Calculated properties

Within MACE-MPA-0 (machine-learned potential), C₄NbTi₇ in R3m, No. 160 is found to have a volume of 13.4 Å³ per atom.
CuRhSi₂Y in I4̄m2, No. 119 was studied in DFT-HSE06, where its density of states within about 0.2 eV of the Fermi level equals 0.461 states/eV per atom, its shear modulus (Hill average) equals 65.54 GPa, its Young's modulus (Hill average) equals 170.3 GPa, its elastic constant C11 equals 220.9 GPa, its elastic constant C12 equals 74.65 GPa and its elastic constant C13 equals 113.6 GPa.
AlCMo₃N in P3̄m1, No. 164 (on the lattice of Ti3AlCN) was studied in DFT-PBEsol, where its density of states within about 0.4 eV of the Fermi level equals 0.760 states/eV per atom.
Co₂HfSi₂ in I4/mmm, No. 139 (at 6 GPa) was studied in DFT-PBEsol, where its bulk modulus equals 233 GPa.
CoMo in P4/mmm, No. 123 (+2% biaxial strain in the (001) plane, other dimensions held) was studied in DFT-r2SCAN, where its density of states within about 0.2 eV of the Fermi level equals 0.610 states/eV per atom, its mean Fermi velocity equals 5.484 10⁵ m/s, its energy relative to the unstrained cell equals 19.53 meV/atom and its mean in-plane stress, positive in tension equals 11.72 GPa.
Ir2Rh2Cu in Cm was studied in DFT (LDA), where its density of states within about 0.4 eV of the Fermi level equals 1.017 states/eV per atom.
AsB₄N₂P in P3m1, No. 156 was studied in DFT (LDA), where its density of states within about 0.2 eV of the Fermi level equals 0.085 states/eV per atom.
Within HSEsol, CuNiPdSn in I4̄m2, No. 119 is found to have a density of states within about 0.2 eV of the Fermi level of 0.289 states/eV per atom and a mean Fermi velocity of 8.989 10⁵ m/s.
Within PET-OMAD-S (machine-learned potential), In₃PdPt₂ in P3̄m1, No. 164 is found to have a formation energy of -0.44 eV per atom.
Within r2SCAN+D4, LaAuO in P4/nmm is found to have a volume of 20.4 Å³ per atom.
Within MACE-MPA-0 (machine-learned potential), C₄MoSi₃ in Cm, No. 8 is found to have a bulk modulus of 177 GPa.
Within MACE-MPA-0+D3(BJ) (machine-learned potential), BrOSr in C2/m, No. 12 (on the lattice of CaOBr) (remark: without LO-TO splitting) is found to have a highest zone-center phonon of 977 cm⁻¹.
BaGe₂Sn₂ in I4/mmm, No. 139 was studied in DFT-r2SCAN, where its density of states within about 0.2 eV of the Fermi level equals 0.372 states/eV per atom, its Drude plasma energy (mean over directions) equals 4.856 eV, its Drude plasma energy (in the basal plane) equals 5.392 eV, its Drude plasma energy (along c) equals 3.551 eV, its resistivity times mean free path, ρλ (mean over directions) equals 18.55 10⁻¹⁶ Ω m² and its resistivity times mean free path, ρλ (in the basal plane) equals 15.66 10⁻¹⁶ Ω m².
Ba2Ca2As2O in I4/mmm was studied in DFT-PBEsol, where its elastic Debye temperature equals 292.7 K.
Within PET-OMAD-S (machine-learned potential), ordered HgSe₀.₂₅Te₀.₇₅ in Amm2, No. 38 is found to have a volume of 33.2 Å³ per atom.
Within DFT (LDA), Cr₃Ga₂Mn in P4mm, No. 99 is found to have a formation energy of -0.11 eV per atom.
Within DFT-PBEsol, orthorhombic bismuth orthovanadate is found to have a lowest optical phonon at the zone centre (negative if imaginary) of 31.76 cm⁻¹, a mean electronic relative permittivity of 6.343 and a long-wavelength refractive index (mean over directions) of 2.518. In the lab, it shows a refractive index of 2.41 (pucherite, orthorhombic, at 671 nm, least principal value, lithium line).
Within DFT-r2SCAN, Mo2CSi in Imm2 is found to have a volume of 12.0 Å³ per atom.
Within MACE-MPA-0 (machine-learned potential), K₃SeTaTe₃ in R3m, No. 160 (+0.8% uniaxial strain along [1-100]) is found to have a volume of 39.8 Å³ per atom.
Sc3SnTe2 in Immm was studied in DFT-PBEsol, where its volume equals 24.5 Å³ per atom.
Within DFT-PBEsol, indium(II) telluride (InTe) in Immm, No. 71 is found to have an elastic Debye temperature of 208.5 K. When InTe (I4/mcm) is measured, the Debye temperature is 169 K (single crystal, calorimetric, T^3 term of the specific heat).
Nb₂Pt in I4/mcm, No. 140 (+0.8% biaxial strain in the (001) plane) was studied in HISS+SOC, where its density of states within about 0.2 eV of the Fermi level equals 0.544 states/eV per atom, its energy relative to the unstrained cell equals 3.571 meV/atom and its mean in-plane stress, positive in tension equals 4.069 GPa.
Within DFT-r2SCAN, Au₂V in Immm, No. 71 (remark: not the ground state; doubtful: it relaxed to a cell whose proportions differ from the given one's by over 8%) is found to have a volume of 16.7 Å³ per atom. Experiment gives Au2V (Cmcm) a volume of 15.93 Å³/atom (diffraction).
AlNb in Cmmm, No. 65 was studied in PET-MAD-S 1.6 (machine-learned potential), where its volume equals 16.6 Å³ per atom.